First-principles data

r2SCAN+U predicts that VOF (Cm) has a density of 4.33 g/cm3 and an energy above the lowest-energy combination of other phases of 10 meV/atom. As measured, VOF (rutile, P42/mnm) has a density of 4.41 g/cm³ (X-ray density, X-ray cell).
HSE06 predicts that Ba2RhNbO6 (Fm-3m, cubic) has an average volume per atom of 13.1 Å3/atom.
r2SCAN predicts that BaPd3Ge2 (P6/mmm, hexagonal) has an E_f of -0.62 eV per atom.
PBE gives calcium carbonate (P321, trigonal) an E_f of -2.27 eV per atom. Experimentally, CaCO3 (R-3c) has a formation enthalpy of -1206.9 kJ/mol (298 K).
r2SCAN predicts that MnCu6In (R-3m, rhombohedral) has a maximum magnetic moment on an individual atom of 3.95 μB, a saturation magnetisation μ_0M_s of 0.49 T, a modulus of the electron spin polarization P(EF) of 8 % and an energy advantage of parallel spin alignment over the best alternative arrangement of 4 meV per magnetic atom.
r2SCAN predicts that ScCo5 (F-43m) has an energy above the lowest-energy combination of other phases of 46 meV/atom and a density of states at the Fermi level of 0.87 per eV per atom.
HSE06+D3 predicts that sodium antimony disulfide (Fdd2, orthorhombic) has a calculated minimum direct energy gap of 1.55 eV, a density of 3.96 g/cm3 and an energy above the lowest-energy combination of other phases of 15 meV/atom. Experimentally, NaSbS2 (alloy, Fm-3m) has a smallest direct gap of 2.0 eV (film, optical absorption). Experimentally, NaSbS2 (β, NaCl type, high-temperature modification, Fm-3m) has a density of 3.54 g/cm³ (directly measured, not X-ray density).
r2SCAN+rVV10 gives NiRuTaTe2 (P2_1, monoclinic) an average volume per atom of 20.4 Å3/atom.
r2SCAN predicts that HfGeSe (P4/nmm, tetragonal) has a density of 9.70 g/cm3, an energy above the lowest-energy combination of other phases of -28 meV/atom, a cohesive energy (E_coh) of 5.30 eV per atom and a density of states at the Fermi level of 0.11 per eV per atom. In the lab, it shows a density of 9.8 g/cm³ (tetragonal, X-ray density from lattice parameters).
PBE gives Li2TaNbO6 (R3, rhombohedral) a density of 5.53 g/cm3, an energy above the lowest-energy combination of other phases of 29 meV/atom and a cohesive energy (E_coh) of 6.32 eV per atom.
r2SCAN+rVV10 gives Rb3YCl6 (P42/m) a density of 3.08 g/cm3 and a cohesive energy (E_coh) of 4.00 eV per atom.
PBE predicts that potassium tetrachlorochromate(II) (Pbam, orthorhombic) has a maximum magnetic moment on an individual atom of 3.39 μB, a saturation magnetisation μ_0M_s of 0.24 T and an energy advantage of parallel spin alignment over the best alternative arrangement of 1 meV per magnetic atom.